Computed values

## Y6Rh2Al5GaGe4 [Amm2]
r2SCAN results
mean atomic volume: 19.6 Å³/atom

## CdInAsTe [R3m, #160]
SevenNet-0+D3(BJ) (machine-learned potential) results
mean atomic volume: 31.4 Å³/atom

## CdSnSb2 [Amm2, #38]
TASK results
DOS near E_F (about ±0.4 eV): 0.155 states/eV per atom

## CrFe4Rh [F-43m, #216]
LDA results
remark: doubtful
E_f: 0.02 eV atom⁻¹

## CuPS3 [P42/mnm, #136]
MACE-MPA-0 (machine-learned potential) results
mean atomic volume: 21.8 Å³/atom

## FeCoPt [P63/mmc]
PBEsol results
C13: 122.8 GPa
C33: 513.5 GPa
C44: 69.61 GPa
maximum local spin moment: 2.778 Bohr magnetons
MCA energy (positive for easy-axis anisotropy): -2.669 meV/atom
MCA energy density (+ easy axis, − easy plane): -34.35 MJ/m³

## Ta3Nb2Ru3 [Cmmm, #65]
PET-OMat-S (machine-learned potential) results
remark: without LO-TO splitting
highest optical phonon frequency at Γ: 221 1/cm

## anatase (titanium dioxide), -1.5% uniaxial strain parallel to [100]
MACE-MPA-0 (machine-learned potential) results
strain energy: 1.373 meV/atom
axial stress under uniaxial loading (tensile positive): -2.438 GPa

## CaO [Pm-3m], at 4 GPa
PBEsol results
theoretical lowest direct band-gap energy E_dir: 2.959 eV
observed: CaO (NaCl structure, Fm-3m) at ambient pressure: smallest direct gap = 6.88 eV (2 K, at X)

## hcp Pt [P63/mmc]
PBEsol results
Fermi velocity averaged over the Fermi surface: 3.822 10⁵ m/s
energy relative to fcc: 62.24 meV/atom

## Mg2Al2S2Se3 [P-3m1, #164]
DD-RSH-CAM results
theoretical band-gap energy: 2.89 eV

## orthorhombic tridymite (silica) [C2221, #20]
TPSS results
mean atomic volume: 16.1 Å³/atom
observed: volume = 15.08 Å³/atom (diffraction)

## Ta4Co7Ag [R-3m], -1% uniaxial strain along [1-100]
EAM (force field) results
mean atomic volume: 13.7 Å³/atom

## NbAg [P4/mmm, #123]
MACE-MPA-0 (machine-learned potential) results
E_f: 0.23 eV atom⁻¹

## B2 nitinol [Pm-3m, #221]
HSE06 results
remark: doubtful: it includes the strain energy of another functional's geometry
E_f: -0.27 eV atom⁻¹
observed: formation enthalpy = -15.9 kcal/mol, or -0.345 eV/atom (CsCl type, 298 K)

## LaY4 [Cmmm]
PBEsol results
polycrystalline transverse sound velocity: 2.161 km/s
Θ_D (elastic): 225.3 K

## iron palladium (FePd) [Pmma, #51]
mBEEF results
net magnetic moment μ: 1.74 μB/atom
observed: FePd (disordered fcc, Fm-3m): saturation moment per atom = 1.5 μB (298 K, atomically disordered)

## CaPdNi [Imma, #74]
HSE06 results
remark: doubtful: it includes the strain energy of another functional's geometry
E_f: -0.43 eV atom⁻¹

## BaLi2HfSe4 [I-42m, #121]
r2SCAN results
electron effective mass m*: 0.85 m_e

## LuBiO3 [R3c]
PBEsol results
mean atomic volume: 14.9 Å³/atom

## AuS2Cl [C2221, #20], +1% [100] uniaxial strain, lateral dimensions fixed
rev-vdW-DF2 results
median optical transition energy: 2.169 eV
strain energy: 0.655 meV/atom
axial stress under uniaxial loading (tensile positive): 1.026 GPa

## Y8Fe [P-62m, #189]
PBEsol results
net magnetic moment μ: 0.13 μB/atom

## PdCr2Te4 [C2/m]
PBEsol results
remark: not the ground state
DOS near E_F (about ±0.2 eV): 0.512 states/eV per atom
DOS spin polarization near E_F: 19.43 %
maximum local spin moment: 2.840 Bohr magnetons

## KYbSe2 [P63/mmc]
PBEsol results
lowest zone-centre optic mode frequency (negative when imaginary): 31.84 1/cm
average high-frequency dielectric constant: 5.706
n_avg (long-wavelength limit, mean over directions): 2.389
extraordinary minus ordinary refractive index: -0.335